KReN₂ (space group P6₃/mmc) by HSE06 => calculated smallest valence-to-conduction band separation at the same k-point 2.34 eV
2H-ZnS by PBE => net magnetic moment μ 0.00 Bohr magnetons per atom
Mn₃Zn₃GeAs₂ (space group Amm2) by r2SCAN => net magnetic moment μ 0.39 Bohr magnetons per atom
MgSnP₂ (space group Pna2₁) by an optimally tuned hybrid with spin-orbit coupling => calculated band gap 2.30 eV
Ca₃Mg₅Si₄ (space group Pm) by r2SCAN => mass density 2.24 g cm⁻³, energy above the lowest-energy combination of other phases 25 meV per atom, cohesive energy per atom 3.20 eV/atom, density of states at the Fermi energy 0.05 per eV per atom
Ag₂Se (space group Fd3̄m) by PBE => atomic volume 62.2 A^3/atom [lab value: Ag2Se (P212121): volume = 19.86 Å³/atom (290 K, diffraction)]
CuVO3 (space group P21/m), no spin by r2SCAN => formation energy -1.88 eV/atom
Cs₂NiAs₂ (space group Cmcm) by r2SCAN => formation energy -0.34 eV/atom
CsZnAs (space group P63/mmc) by HSEsol => net magnetic moment μ 0.00 Bohr magnetons per atom
Li₂SrCdAs₂ (space group Pmc2₁) by r2SCAN => mass density 4.56 g cm⁻³, cohesive energy per atom 2.85 eV/atom
Li₄Cr₃MoO₈ (space group R3̄m) by HSE06 => net magnetic moment μ 0.00 Bohr magnetons per atom
Fe₄NbO₈ (space group Cc) by r²SCAN+U => mass density 4.99 g cm⁻³, energy above the lowest-energy combination of other phases 44 meV per atom
HgCr₂Se₄ (space group Fd3̄m) by HSE06 => net magnetic moment μ 0.86 Bohr magnetons per atom [lab value: saturation moment per atom = 0.806 μB (spinel)]
PbSnTe2 (space group R-3m) by r2SCAN => formation energy -0.38 eV/atom
Na₃SnIrO₅ (space group C2/m) by r2SCAN => mass density 6.57 g cm⁻³, energy above the lowest-energy combination of other phases 35 meV per atom, cohesive energy per atom 4.39 eV/atom
Gd6Ir2Al (space group Immm) by r2SCAN => mass density 9.55 g cm⁻³, energy above the lowest-energy combination of other phases 32 meV per atom, cohesive energy per atom 5.22 eV/atom, density of states at the Fermi energy 0.75 per eV per atom
CuFeS₂ (space group P4̄2m) by r2SCAN => atomic volume 19.0 A^3/atom [lab value: CuFeS2 (I-42d): volume = 18.22 Å³/atom (diffraction)]
LiBeN (space group I4̄m2) by r2SCAN => atomic volume 8.0 A^3/atom [lab value: LiBeN (P21/c): volume = 8.58 Å³/atom (diffraction)]
LiSrScTe3 (space group Cmcm) by r²SCAN+rVV10 => compression modulus 41 GPa
KLaTc₂O₆ (space group Cmmm) by r2SCAN => calculated band gap 1.45 eV
alpha-RuP4 (space group P21/c) by r2SCAN => calculated smallest valence-to-conduction band separation at the same k-point 1.02 eV [lab value: band gap = 0.38 eV (r, CdP4 type, powder, 300 to 500 K, thermal gap, twice the resistivity activation energy, resistivity vs temperature)]
NaTl₂GaF₆ (space group Fm3̄m) by HSE06 => calculated band gap 5.69 eV
double perovskite Ba₂CaTeO₆, start: r²SCAN by GW (G0W0@r²SCAN) => calculated band gap 5.96 eV
NiRuO₃(OH) (space group Cc) by r2SCAN => maximum atomic magnetic moment μ_max 1.42 μ_B, net magnetization 0.00 T
cubic BaF₂ (space group Fm3̄m) by r²SCAN0 => calculated band gap 9.89 eV [lab value: band gap = 10.5 eV]
Nb₅C₄S (space group R3̄m) by PBE => mass density 6.74 g cm⁻³, energy above the lowest-energy combination of other phases 58 meV per atom, cohesive energy per atom 7.57 eV/atom, density of states at the Fermi energy 0.49 per eV per atom
ScFe₄Ga₈ (space group I4/mmm) by r2SCAN => maximum atomic magnetic moment μ_max 2.27 μ_B, net magnetization 0.51 T, magnitude of the spin polarization at the Fermi level 35 %, energy gain of the FM state over the most stable alternative spin configuration 15 meV per magnetic atom
LiBF4 (space group R-3) by r²SCAN+rVV10 => net magnetic moment μ 0.00 Bohr magnetons per atom
Na₃Ni₅O₁₀Br₂ (space group P1), element: Ni by PET-OMat, harmonic (on a structure that the potential relaxed and DFT didn't) => wavenumber of the lowest-lying q = 0 optical phonon computed with an ML potential (negative for an unstable mode) 22 1/cm, MLIP highest zone-center phonon frequency without the non-analytical correction 646 1/cm, phonon ω_min over cell-doubling q (ML potential, < 0 if imaginary) -20 1/cm, largest imaginary phonon frequency from a machine-learning potential (given as negative, 0 if none) -20 1/cm, phonon ω_max (MLIP) 646 1/cm
KBa₂Ta₃O₁₀ (space group Amm2) by r²SCAN+rVV10 => compression modulus 97 GPa
SrOsSi (space group P4/nmm) by r²SCAN+rVV10 => formation energy -0.44 eV/atom
SrP₂O₆ (space group C2), compare: structure by PBE => V_atom (PBE) 14.69 A^3/atom, ΔE_f (PBE) -2.475 eV/atom [lab value: SrP2O6 (phase not stated): formation enthalpy = -587.5 kcal/mol (derived from vapour pressure data, Knudsen effusion); SrP2O6 (P21/c): volume = 13.76 Å³/atom (diffraction)]